First-principles data

Crystal, Symmetry, Case, Method, Remark, Result, measured
inverse trirutile O6V2W, -, "W-site Au, substitution level 1/4", HSE, doubtful: the cell isn't fully relaxed, electronic density of states near the Fermi level (within about 0.4 eV) 0.062 states/eV per atom; DOS spin polarization near EF 97.97 %; total spin moment per cell 11 Bohr magnetons; maximum site-projected spin moment 1.613 Bohr magnetons, -
Sc4Ru2GaSn, R-3m, "Cd substituting for Ga, 1 in 4", r2SCAN+SOC, -, electronic density of states near the Fermi level (within about 0.4 eV) 0.484 states/eV per atom, -
NbS5Te3W3, P3m1, "S-site P (site 3 of 5), substitution level 1/15", HISS, doubtful, electronic density of states near the Fermi level (within about 0.4 eV) 0.281 states/eV per atom, -
Hf5Te4, I4/m, "Hf-site Sn (13-fold site), substitution level 1/15", HSE, -, electronic density of states near the Fermi level (within about 0.4 eV) 0.419 states/eV per atom, -
Ta2TiCr3P3, Amm2, -, HSE12s, -, electronic density of states near the Fermi level (within about 0.4 eV) 0.202 states/eV per atom, -
AlAu, Cmcm, "Al-site Ga, substitution level 1/12", HSE, -, electronic density of states near the Fermi level (within about 0.4 eV) 0.216 states/eV per atom, -
Al9Mo2Ni, P1, -, HSE12s, -, electronic density of states near the Fermi level (within about 0.4 eV) 0.379 states/eV per atom, -
CoFeGaRu, F-43m, "Co-site Ni, substitution level 1/8", r²SCAN, -, electronic density of states near the Fermi level (within about 0.4 eV) 0.551 states/eV per atom; DOS spin polarization near EF -15.60 %; total spin moment per cell 37.2 Bohr magnetons; maximum site-projected spin moment 3.036 Bohr magnetons, -
MoS8TaW2, P1, -, optB88-vdW, -, electronic density of states near the Fermi level (within about 0.4 eV) 0.264 states/eV per atom, -
HfN4NbTi2, P4mm, -, r²SCAN, -, electronic density of states near the Fermi level (within about 0.4 eV) 0.393 states/eV per atom, -
HfSe8TaZr2, C2/m, "neutral vacancy on the Se sublattice (site 2 of 4), 24-site supercell", GGA-PBEsol, -, electronic density of states near the Fermi level (within about 0.4 eV) 0.502 states/eV per atom, -
CuMg4Ni, P4/mcc, -, TM, -, electronic density of states near the Fermi level (within about 0.4 eV) 0.401 states/eV per atom, -
FeIn8La2, P4/mmm, "La-site Y, substitution level 1/8", r2SCAN+rVV10, not the ground state, electronic density of states near the Fermi level (within about 0.4 eV) 0.477 states/eV per atom; DOS spin polarization near EF -13.17 %; total spin moment per cell 9.462 Bohr magnetons; maximum site-projected spin moment 2.610 Bohr magnetons, -
O5OsPRu, C2/c, -, r²SCAN, -, electronic density of states near the Fermi level (within about 0.4 eV) 0.138 states/eV per atom; mixing energy relative to Os2PO5 and Ru2PO5 in the I41/amd structure -5.236 meV/atom, -
Ga3Sr2Zn6, P-62m, -, GGA-PBEsol, -, electronic density of states near the Fermi level (within about 0.4 eV) 0.407 states/eV per atom, -
BaCaMnCoO5, I4/mmm, -, r²SCAN, -, electronic density of states near the Fermi level (within about 0.4 eV) 0.289 states/eV per atom; DOS spin polarization near EF -75.13 %; maximum site-projected spin moment 3.334 Bohr magnetons; mixing energy relative to BaCaMn2O5 and BaCaCo2O5 in the P4/mmm structure -17.34 meV/atom, -
Mn3NSn, Cmcm, -, r²SCAN, doubtful: it relaxed to a cell whose proportions differ from the given one's by over 8%, electronic density of states near the Fermi level (within about 0.4 eV) 0.606 states/eV per atom; DOS spin polarization near EF -12.14 %; maximum site-projected spin moment 3.380 Bohr magnetons, "Mn3NSn (Pm-3m): ordered moment = 2.5 μB (powder, for Mn, 250 K, neutron diffraction)"
Co4Ga, I4/m, -, DFT-LDA, -, electronic density of states near the Fermi level (within about 0.4 eV) 1.379 states/eV per atom; DOS spin polarization near EF -42.30 %; maximum site-projected spin moment 1.220 Bohr magnetons, -
MoNbS6W, P3m1, "Nb-site vanadium, substitution level 1/4", HSE06+D3(BJ), -, electronic density of states near the Fermi level (within about 0.4 eV) 0.080 states/eV per atom; DOS spin polarization near EF 10.30 %; total spin moment per cell 2.199 Bohr magnetons; maximum site-projected spin moment 1.455 Bohr magnetons, -
Ca2PSb2Sc2, I4/mmm, -, HSEsol, -, electronic density of states near the Fermi level (within about 0.4 eV) 0.544 states/eV per atom, -
fluorite-type PtSn2, Fm-3m, -, BEEF-vdW, -, electronic density of states near the Fermi level (within about 0.4 eV) 0.404 states/eV per atom, -
Pd2PtTe6, P-3m1, "neutral O at an interstitial site, 36-site supercell", r²SCAN, -, electronic density of states near the Fermi level (within about 0.4 eV) 0.413 states/eV per atom, -
L12-ordered Au3Cu, -, -, r2SCAN+rVV10, -, electronic density of states near the Fermi level (within about 0.4 eV) 0.256 states/eV per atom, -
In3Pd13, Amm2, "neutral vacancy on the Pd sublattice (site 2 of 7), 32-site supercell", GGA-PBEsol, -, electronic density of states near the Fermi level (within about 0.4 eV) 0.873 states/eV per atom, -